{"formula": "CdCoSb₂S₂", "sg": "No. 6", "xc": "LDA", "lattice constant a [Å]": 5.160, "lattice constant b [Å]": 3.721, "lattice constant c [Å]": 6.206, "density [g/cm³]": 6.676, "mean distance to the nearest neighbour [Å]": 2.390, "β of the conventional cell [°]": 91.32}
{"formula": "Sn₃Cu₁₂Sb", "sg": "No. 25", "case": "+1.5% biaxial strain in the (001) plane", "xc": "r2SCAN", "density of states within about 0.4 eV of the Fermi level [states/eV per atom]": 0.228, "mean in-plane stress, positive in tension [GPa]": 1.236}
{"formula": "Nb₃BaO₆", "sg": "No. 160", "xc": "LDA", "density of states within about 0.2 eV of the Fermi level [states/eV per atom]": 0.341}
{"formula": "Bi2Te2Se", "sg": "R-3m", "case": "-2% biaxial strain in the (0001) plane", "xc": "GFN1-xTB (tight binding)", "energy relative to the unstrained cell [meV/atom]": 3.633, "mean in-plane stress, positive in tension [GPa]": -1.028}
{"formula": "TiO2", "sg": "P42/nmc", "observed": "TiO2 (anatase, I41/amd): band gap = 3.26 eV (powder, 300 K, UV-VIS-NIR reflection spectroscopy)", "xc": "LDA", "calculated band gap [eV]": 2.32}
{"formula": "rutile GeO2", "sg": "P42/mnm", "case": "-3% biaxial strain in the (001) plane, other dimensions held", "observed": "unstrained GeO2 (P42/mnm): static permittivity = 14.5 (single crystal, in the basal plane, infrared reflectance)", "xc": "PBE", "static dielectric constant": 12.9}
{"formula": "ZrP₂S₆", "sg": "No. 43", "case": "-2.4% biaxial strain in the (100) plane", "xc": "PET-MAD-S 1.6 (machine-learned potential)", "volume [Å³/atom]": 27.3}
{"formula": "NbTaC₂", "sg": "No. 166", "case": "-3% biaxial strain in the (0001) plane", "xc": "PET-MAD-S 1.6 (machine-learned potential)", "lowest optical phonon at the zone centre (negative if imaginary) [cm⁻¹]": 105.9}
{"formula": "Ag₂S", "sg": "No. 225", "xc": "PET-OMat-S (machine-learned potential)", "remark": "without LO-TO splitting", "highest zone-center phonon [cm-1]": 66}
{"formula": "MgSiO3", "sg": "R32", "observed": "MgSiO3 (phase not stated): static permittivity = 6 (ceramic, at 1 MHz)", "xc": "PBE", "static dielectric constant": 11.1}
{"formula": "orthorhombic SnSrO₃", "sg": "No. 62", "case": "at 2.5 GPa", "xc": "r2SCAN", "enthalpy relative to the Pm-3m structure [meV/atom]": -36.57}
{"formula": "Pb2SSe", "sg": "P4/nmm", "case": "-2.4% uniaxial strain along [001], other dimensions held", "xc": "r2SCAN", "mean distance to the nearest neighbour [Å]": 2.936, "shortest distance from Pb to its first shell of neighbours [Å]": 2.898, "longest distance from Pb to its first shell of neighbours [Å]": 3.041}
{"formula": "In₃P₂As", "sg": "No. 119", "xc": "PBEsol", "bulk modulus [GPa]": 63}
{"formula": "InAlGa₂O₆", "sg": "No. 146", "xc": "PBE", "lattice constant a [Å]": 5.143, "lattice constant c [Å]": 13.65, "density [g/cm³]": 6.009, "mean distance to the nearest neighbour [Å]": 1.953, "shortest distance from Ga to its first shell of neighbours [Å]": 1.949, "longest distance from Ga to its first shell of neighbours [Å]": 2.129}
{"formula": "SiSn", "sg": "No. 186", "xc": "GFN1-xTB (tight binding)", "energy relative to the Cm structure [meV/atom]": 490.6}
{"formula": "NbTiN₂", "sg": "No. 123", "case": "+1% uniaxial strain along [100]", "xc": "rVV10", "remark": "doubtful", "energy relative to the unstrained cell [meV/atom]": 0.785}
{"formula": "Ga₃Al₄N₅As₂", "sg": "No. 160", "xc": "PET-OMat-S (machine-learned potential)", "bulk modulus [GPa]": 61}
{"formula": "GaAuCl₄", "sg": "No. 12", "xc": "MACE-MPA-0+D3(BJ) (machine-learned potential)", "lowest optical phonon at the zone centre (negative if imaginary) [cm⁻¹]": -36.28}
{"formula": "HfTe₂", "sg": "No. 164", "xc": "r2SCAN", "density of states within about 0.2 eV of the Fermi level [states/eV per atom]": 0.225, "mean Fermi velocity [10⁵ m/s]": 4.693}
{"formula": "NbS₂", "sg": "No. 194", "xc": "LDA", "volume [Å³/atom]": 17.8}
{"formula": "GaHO2", "case": "sheet", "xc": "HSEsol", "electron affinity [eV]": 2.63}
{"formula": "WMo3N4", "sg": "P63mc", "case": "at 5 GPa", "xc": "r²SCAN+SOC", "density of states within about 0.4 eV of the Fermi level [states/eV per atom]": 0.366}
{"formula": "SnZnCu₂S₄", "sg": "No. 121", "case": "+1.6% uniaxial strain along [001]", "xc": "PBEsol", "energy relative to the unstrained cell [meV/atom]": 0.777, "uniaxial stress, positive in tension [GPa]": 0.865}
{"formula": "2H-SiC", "sg": "P63mc", "observed": "SiC (phase not stated): static permittivity = 9.7 (substrate material)", "xc": "PBEsol", "static dielectric constant": 10.6}